Calculated properties

Cu₂ZnGeTe₂S₂ (P1)
functional: r2SCAN+rVV10
volume: 22.2 Å³ per atom

alpha-BIBO (C2)
functional: HSE06 hybrid DFT
volume: 11.9 Å³ per atom
measured: volume = 11.13 Å³/atom (diffraction)

half-Heusler TiPtSn (F-43m)
functional: r2SCAN+rVV10
volume: 19.6 Å³ per atom
measured: volume = 19.48 Å³/atom (diffraction)

Sc₂ZrO₅ (Pnma)
functional: r2SCAN meta-GGA
volume: 10.5 Å³ per atom

SrCaSn (Pnma)
functional: HSE06 hybrid DFT
volume: 35.3 Å³ per atom
measured: volume = 35.12 Å³/atom (diffraction)

KCu3Te3 (R-3)
functional: HSE06 hybrid DFT
volume: 27.8 Å³ per atom

UOsGa3 (Pnma)
functional: r2SCAN meta-GGA
volume: 18.9 Å³ per atom

Na₅Cu₃(HAsO₄)(AsO₄)₃ (P1)
functional: r2SCAN+U
volume: 12.4 Å³ per atom

Ag₃AsSe₄ (Pmn2₁)
functional: r2SCAN+rVV10
volume: 24.6 Å³ per atom

Cu₁₃Al₃ (Amm2)
functional: r2SCAN meta-GGA
volume: 12.0 Å³ per atom

half-Heusler MgNiSb
functional: r2SCAN+rVV10
volume: 18.1 Å³ per atom

chromium(III) tantalate (C2/m)
functional: r2SCAN+U
volume: 12.5 Å³ per atom